We ran r2SCAN meta-GGA on rock-salt hafnium monocarbide (+1% biaxial strain parallel to (110), zero out-of-plane strain) and found that its mean density of states in a window of roughly ±0.2 eV centred on E<sub>F</sub> is 0.122 states/eV per atom, its directionally averaged bare plasma frequency is 3.666 eV, its product of resistivity and electron mean free path, averaged over directions is 28.23 10⁻¹⁶ Ω m², its elastic strain energy is 4.745 meV atom⁻¹ and its mean biaxial stress (tension positive) is 5.931 GPa. When rhombohedral As<sub>2</sub>BGa [R-3m] is calculated with r2SCAN meta-GGA, the cell volume per atom is 15.6 Å³/atom. We ran r2SCAN meta-GGA on half-Heusler GeHfPt (ε = +2.4% along [001], all other strain components zero) and found that its directionally averaged hole effective mass (harmonic mean) is 0.287 m0, its elastic strain energy is 7.577 meV atom⁻¹ and its uniaxial tensile stress (negative in compression) is 5.180 GPa. When alpha-Ga2O3 [R-3c] is calculated with DFT (PBEsol), the C33 is 341.2 GPa, the C44 is 80.21 GPa, the Poisson's ratio (Hill) is 0.310, the polycrystalline longitudinal elastic wave velocity v<sub>l</sub> is 7.348 km s⁻¹, the isotropic aggregate V<sub>S</sub> is 3.853 km s⁻¹ and the elastic Debye temperature θ<sub>D</sub> is 600.8 K. Experiment gives Ga2O3 (C2/m) a Debye temperature of 562 K (single crystal, from elastic constants measured by resonant ultrasound spectroscopy). Experiment gives Ga2O3 (β, C2/m) a Poisson's ratio of 0.295 (298 K, Voigt average of measured single-crystal stiffnesses). When hcp Ag [P63/mmc] (+0.5% biaxial strain in the (0001) plane) is calculated with r2SCAN meta-GGA, the cell volume per atom is 17.4 Å³/atom. In experiments on unstrained Ag (P63/mmc), the volume is 17.81 Å³/atom (diffraction). We ran DFT (PBE) on trigonal Al<sub>2</sub>AsInP<sub>2</sub> [P3m1] and found that its calculated VBM–CBM gap is 1.45 eV. We ran rSCAN on trigonal BeCdSSe [P3m1] and found that its electron effective mass m* is 0.21 m0. When PtCuAl4 [I422] is calculated with optB88-vdW, the ΔE<sub>f</sub> is -0.46 eV atom⁻¹.